Computed values

Within GGA-PBEsol, NiCu3 (111) (Pm-3m, no. 221) (8.2 Å slab) is found to have an electron work function of 5.0 eV. Within GGA-PBE, PtCuAl4 (I422) is found to have an E_f of -0.4 eV per atom. In experiments on AgI0.25Br0.75 (alloy, Fm-3m), the band gap is 2.45 eV (4.2 K, analysis of the indirect optical absorption edge). ordered AgI0.25Br0.75 (Pm-3m, no. 221) was studied in PBE0@PBE, where its computed energy band gap equals 2.4 eV. Within PBE+D3(BJ), a B_Ge center (site 1 of 3) in ordered Ge1.5Si1.5N4 (Cc, no. 9) (on 1 of 6 sublattice sites) is found to have a computed largest spacing between adjacent energy levels near the Fermi level of 3.765 eV and a computed gap between the highest occupied and lowest unoccupied levels of 0.000 eV. CoNaOTe (11-20) (R3m, no. 160) (9.8 Å slab) was studied in r²SCAN (remark: doubtful: the cells may differ in a second way, such as a distortion that only some of them made, so their differences needn't come from the stated change), where its E_vac − E_CBM equals 3.9 eV. In experiments on ZnSiO3 (ilmenite, R-3), the density is 5.253 g/cm³ (X-ray density, powder X-ray diffraction). ZnSiO3 (C2/m, no. 12) was studied in GGA-PBEsol, where its unit-cell edge length a equals 12.19 Å, its length of lattice vector b equals 2.818 Å, its unit-cell edge length c equals 5.723 Å, its calculated density equals 4.958 g/cc, its avg. NN distance r_NN equals 1.764 Å and its interaxial angle β in the conventional cell equals 105.4 degrees. CuPt-ordered InP0.5As0.5 (11-20) (4.2 Å slab) was studied in HSE06@PBE, where its computed smallest direct gap equals 2.341 eV. Within GGA-PBEsol, a Va_N⁰ center (site 2 of 2) in β-Ge3N4 (P63/m, no. 176) (28 atoms per supercell) (remark: doubtful) is found to have a computed largest spacing between adjacent energy levels near the Fermi level of 0.498 eV. Within GGA-PBE, a neutral Ge vacancy (next to 5 Ge and 5 Ta) in Ta3Ge5Si (C2) (27-atom cell) is found to have an average displacement of first-nearest-neighbor atoms away from the defect site of -0.042 Å and a max. displacement of host atoms of 0.193 Å. In experiments on SiC (P63mc), the band gap is 3.2 eV (2H). 2H-SiC was studied in PBE0, where its computed largest spacing between adjacent energy levels near the Fermi level equals 3.933 eV and its computed gap between the highest occupied and lowest unoccupied levels equals 3.933 eV. Within r²SCAN, BaAu2PbO4 (C2/m) (remark: doubtful: it includes the strain energy of another functional's geometry) is found to have an E_f of -1.1 eV per atom. FeNi (001) (Pmma, no. 51) (8.6 Å slab) was studied in r²SCAN, where its mean density of states in a window of roughly ±0.2 eV centred on E_F equals 0.589 states/eV per atom, its spin polarization near E_F equals -49.23 % and its largest local magnetic moment (spin contribution) equals 3.155 μB. Within LDA, ordered Sc0.5Al0.5N (11-20) (P3m1, no. 156) (5.0 Å slab) is found to have an E_vac − E_CBM of 2.8 eV. Within PET-OMAD-S (machine-learned potential), ordered Mg0.2Cd0.8Se (Cm, no. 8) is found to have a volume of 28 Å³ per atom. Within GGA-PBEsol, GaInPAs (11-20) (P3m1, no. 156) (6.1 Å slab) is found to have a surface energy γ of 0.6 J m-2. Within GGA-PBEsol, ordered Hf0.75Ti0.25O2 (I-42m, no. 121) is found to have a highest Γ-point phonon frequency of the simulation cell of 737.5 cm-1.